{"compound": "chalcopyrite copper gallium sulfide", "system": "geometry from r2SCAN plus rVV10 nonlocal correlation", "method": "DFT (r2SCAN)", "remark": "of the electrons alone, at long wavelengths", "refr. index": 2.72, "optical anisotropy Δn": 0.00866, "experiment": "refractive index = 2.67 (chalcopyrite), size of the birefringence = 0.0057 (ne < no)"}
{"compound": "YAP (yttrium orthoaluminate)", "system": "r2SCAN-D4 optimized structure", "method": "DFT (r2SCAN)", "remark": "of the electrons alone, at long wavelengths", "refr. index": 1.96, "optical anisotropy Δn": 0.0319, "experiment": "refractive index = 1.97 (mean index), size of the birefringence = 0.017 (single crystal, at 589 nm)"}
{"compound": "rock-salt LiBr", "space_group": "Fm-3m", "method": "DFT (r2SCAN)", "remark": "of the electrons alone, at long wavelengths", "refr. index": 1.79, "optical anisotropy Δn": 0.000, "experiment": "refractive index = 1.784 (at 589.3 nm)"}
{"compound": "tetragonal Ba9SrTi10O30", "space_group": "#75", "method": "hybrid DFT (HSE06)", "remark": "of the electrons alone, at long wavelengths", "refr. index": 2.22, "optical anisotropy Δn": 0.111}
{"compound": "B2 cesium chloride", "method": "DFT (PBE)", "remark": "of the electrons alone, at long wavelengths", "refr. index": 1.66, "optical anisotropy Δn": 0.000, "experiment": "refractive index = 1.6418 (at 589 nm)"}
{"compound": "rhombohedral B4C", "space_group": "R-3m", "system": "on the r2SCAN structure", "method": "r2SCAN with independent particles and HSE06's gap, at 589 nm", "refr. index": 2.90, "optical anisotropy Δn": 0.353, "experiment": "refractive index = 3.231 (trigonal, at 589 nm)"}
{"compound": "Ba3MgNb2O9", "space_group": "P-3m1", "method": "r2SCAN+D3", "remark": "of the electrons alone, at long wavelengths", "refr. index": 2.12, "optical anisotropy Δn": 0.0323}
{"compound": "barite (barium sulfate)", "method": "r2SCANh", "remark": "of the electrons alone, at long wavelengths", "refr. index": 1.63, "optical anisotropy Δn": 0.0139, "experiment": "refractive index = 1.64 (barite, at 589.3 nm), size of the birefringence = 0.012 (barytes, at 589 nm, gamma minus alpha)"}
{"compound": "orthorhombic BaTi4O9 (barium tetratitanate)", "space_group": "#59", "method": "r2SCAN+D3", "remark": "of the electrons alone, at long wavelengths", "refr. index": 2.28, "optical anisotropy Δn": 0.0747, "experiment": "refractive index = 2.38 (orthorhombic, at 589 nm, least principal value)"}
{"compound": "alpha-copper(I) azide", "method": "PBE0", "remark": "of the electrons alone, at long wavelengths", "refr. index": 1.76, "optical anisotropy Δn": 0.782}
{"compound": "inverse spinel copper ferrite", "space_group": "#74", "method": "PBE+U", "remark": "of the electrons alone, at long wavelengths", "refr. index": 3.12, "optical anisotropy Δn": 0.228}
{"compound": "perovskite rubidium manganese fluoride", "method": "revPBE", "remark": "of the electrons alone, at long wavelengths", "refr. index": 1.59, "optical anisotropy Δn": 0.000, "experiment": "refractive index = 1.483 (powder, at 589 nm, grain immersion)"}
{"compound": "hexagonal Ba3ZnSb2O9", "space_group": "#194", "method": "PBE+D3", "remark": "of the electrons alone, at long wavelengths", "refr. index": 2.09, "optical anisotropy Δn": 0.0405}
{"compound": "tetragonal BaNd2CuO5", "space_group": "#127", "system": "structure from r2SCAN relaxation", "method": "hybrid DFT (HSE06)", "remark": "on the structure from r²SCAN, of the electrons alone, at long wavelengths", "refr. index": 2.11, "optical anisotropy Δn": 0.0240}
{"compound": "wolframite-type manganese molybdate", "method": "PBE+D3", "remark": "D3 may have made this false; of the electrons alone, at long wavelengths", "refr. index": 3.74, "optical anisotropy Δn": 0.943, "experiment": "MnMoO4 (C2/m): refractive index = 2.11 (mean index, strongly birefringent)"}
{"compound": "MgTe2O5", "space_group": "Pbcn", "system": "on the r2SCAN+D4 structure", "method": "DFT (r2SCAN)", "remark": "of the electrons alone, at long wavelengths", "refr. index": 2.05, "optical anisotropy Δn": 0.141}
{"compound": "yttrium iron garnet (YIG)", "system": "at the r2SCAN+U geometry", "method": "r2SCAN+U with independent particles and HSE06's gap, at long wavelengths", "refr. index": 2.09, "optical anisotropy Δn": 0.000, "experiment": "refractive index = 2.22 (single crystal, at 1153 nm)"}
{"compound": "cubic RbCoF3 (rubidium cobalt fluoride)", "space_group": "#221", "system": "at the r2SCAN+U geometry", "method": "r2SCAN+U with independent particles and HSE06's gap, at long wavelengths", "refr. index": 1.54, "optical anisotropy Δn": 0.00117, "experiment": "refractive index = 1.504 (powder, at 589 nm, grain immersion)"}
{"compound": "CdCl2-type nickel(II) iodide", "method": "DFT (PBEsol)", "remark": "of the electrons alone, at long wavelengths", "refr. index": 4.45, "optical anisotropy Δn": 0.872}
{"compound": "tetragonal BaNd2ZnO5", "space_group": "#140", "method": "RPBE", "remark": "of the electrons alone, at long wavelengths", "refr. index": 2.18, "optical anisotropy Δn": 0.0171}
{"compound": "fluorite calcium fluoride", "method": "revPBE+D3", "remark": "of the electrons alone, at long wavelengths", "refr. index": 1.50, "optical anisotropy Δn": 0.000, "experiment": "refractive index = 1.434 (fluorspar, at 589 nm); CaF2 (Fm-3m): size of the birefringence = 0.0025 (evaporated film, from columnar microstructure, optic axis normal to film)"}
{"compound": "orthorhombic BaMgF4 (barium magnesium fluoride)", "space_group": "#36", "method": "HSE06+D3", "remark": "of the electrons alone, at long wavelengths", "refr. index": 1.48, "optical anisotropy Δn": 0.0287, "experiment": "refractive index = 1.458 (at 1064 nm, along c)"}
{"compound": "alpha-TeO2", "space_group": "P41212", "method": "r2SCAN+D3", "remark": "of the electrons alone, at long wavelengths", "refr. index": 2.26, "optical anisotropy Δn": 0.147, "experiment": "refractive index = 2.41 (paratellurite, single crystal), size of the birefringence = 0.16 (paratellurite, single crystal, at 589 nm)"}
{"compound": "orthorhombic TbFeO3 (terbium orthoferrite)", "space_group": "#62", "method": "RPBE", "remark": "of the electrons alone, at long wavelengths", "refr. index": 3.14, "optical anisotropy Δn": 0.150}